mBEEF gives cubic InRhMn2 [#216] (remark: not the ground state) a net moment of 2.06 μB per atom. rev-vdW-DF2 gives hexagonal LaMg3 [#194] a density of states within about 0.2 eV of the Fermi level of 0.882 states/eV per atom. SCAN gives tetragonal ordered PbS0.2Se0.4Te0.4 [#107] a computed smallest direct gap of 0.742 eV. PET-OMat-S (machine-learned potential) gives tetragonal Ru2LaSi2N [#139] a shear modulus (Hill average) of 55.35 GPa, a Young's modulus (Hill average) of 149.4 GPa, an elastic constant C11 of 220.1 GPa, an elastic constant C12 of 110.1 GPa, an elastic constant C13 of 148.4 GPa and an elastic constant C33 of 256.3 GPa. HSE predicts that rhombohedral ZnGePAs [#160] (remark: without LO-TO splitting) has a top optical phonon of 389 cm⁻¹. WC gives MgRhZn [Imma] a volume of 15.5 Å³ per atom. r²SCAN predicts that trigonal PtPdSb2 [#164] has a density of 10.89 g/cm³, a mean distance to the nearest neighbour of 2.757 Å, a lattice constant a of 4.132 Å, a lattice constant c of 5.622 Å and a mean distance from the Pt site to its 8 nearest neighbours of 2.762 Å. MACE-MPA-0 (machine-learned potential) gives tetragonal TaSiP [#129] an energy of formation of -0.57 eV per atom. vdW-DF3-opt1 predicts that trigonal PtHf2S4Se2 [#156] has a hole mass (harmonic mean over directions) of 1.196 m_e. Experiment gives GeO2 (rutile, P42/mnm) a band gap of 4.68 eV (10 K, optical absorption). rev-vdW-DF2 gives tetragonal GeO2 [#119] a computed smallest direct gap of 3.771 eV. Experimentally, Ga2O3 (C2/m) has a formation enthalpy of -1080 kJ/mol (298 K). r²SCAN predicts that bixbyite Ga2O3 has an energy of formation of -2.05 eV per atom. r²SCAN predicts that orthorhombic ordered Sr0.5Ca0.5IrFeSi2 [#21] has a lowest optical phonon at the zone centre (negative if imaginary) of 113.3 cm⁻¹. r2SCAN+D3(BJ) gives tetragonal Al4In2Ag5LiSe12 [#82] a volume of 25.1 Å³ per atom. DFT-LDA gives CdAg2SnTe4 [I-42m] (remark: without LO-TO splitting) a top optical phonon of 182 cm⁻¹. MACE-MPA-0 (machine-learned potential) gives monoclinic ZnNi4Sb [#12] a lowest optical phonon at the zone centre (negative if imaginary) of 36.04 cm⁻¹. WC gives hexagonal AlRu5 [#187] a density of states within about 0.2 eV of the Fermi level of 0.743 states/eV per atom. GGA-PBEsol gives tetragonal ordered Cd0.5Hg0.5Se [#115] (P = 8 GPa) a volume of 25.4 Å³ per atom. GGA-PBEsol predicts that tetragonal GaZrSc [#107] has a lowest optical phonon at the zone centre (negative if imaginary) of 151.3 cm⁻¹. SOGGA gives trigonal GeSi10C [#156] (-1% isotropic strain within the (0001) plane) (remark: without LO-TO splitting) a top optical phonon of 719 cm⁻¹. HISS predicts that rhombohedral Mo3TeS8 [#166] has a net moment of 0.34 μB per atom. PET-OMAD-S (machine-learned potential) predicts that tetragonal ordered InP0.8Sb0.2 [#119] (-3% isotropic strain within the (001) plane) has a volume of 26.3 Å³ per atom. r²SCAN predicts that wurtzite-kesterite SnZnAg2S4 (-0.75% isotropic strain within the (001) plane) has a volume of 22.9 Å³ per atom. r2SCAN+SOC predicts that rhombohedral W2Ta3 [#166] has a computed band gap of 0.00 eV. r²SCAN predicts that tetragonal In4GeBi2S [#121] has a lowest optical phonon at the zone centre (negative if imaginary) of 32.80 cm⁻¹. HLE17 gives half-Heusler BiRhTi a hole mass (harmonic mean over directions) of 0.758 m_e. r²SCAN predicts that ZrTiCo2Cu2In2 [P-4m2] (+1.6% biaxial strain in the (110) plane, other dimensions held) (remark: without LO-TO splitting) has a top optical phonon of 228 cm⁻¹. SevenNet-0 (machine-learned potential) predicts that Mg2CoSn [P63/mmc] (+1% uniaxial strain along [11-20]) has a lowest optical phonon at the zone centre (negative if imaginary) of 77.51 cm⁻¹. DFT-LDA gives orthorhombic CdRb2I3Cl [#71] (remark: without LO-TO splitting) a top optical phonon of 247 cm⁻¹. PET-OMat-S (machine-learned potential) gives rhombohedral Cd4BeSSe4 [#160] a shear modulus (Hill average) of 16.48 GPa, a Young's modulus (Hill average) of 44.45 GPa, an elastic constant C11 of 67.50 GPa, an elastic constant C12 of 37.33 GPa, an elastic constant C13 of 34.45 GPa and an elastic constant C33 of 95.98 GPa. SOGGA predicts that orthorhombic NiTiGe [#62] has a computed band gap of 0.00 eV. r²SCAN predicts that Z-phase CrTaN (+0.75% isotropic strain within the (001) plane) has a volume of 11.1 Å³ per atom. GGA-PBEsol gives monoclinic CdBe3Se2Te2 [#5] a longitudinal speed of sound in a polycrystal of 4.505 km/s, a transverse speed of sound in a polycrystal of 2.524 km/s and an elastic Debye temperature of 299.2 K.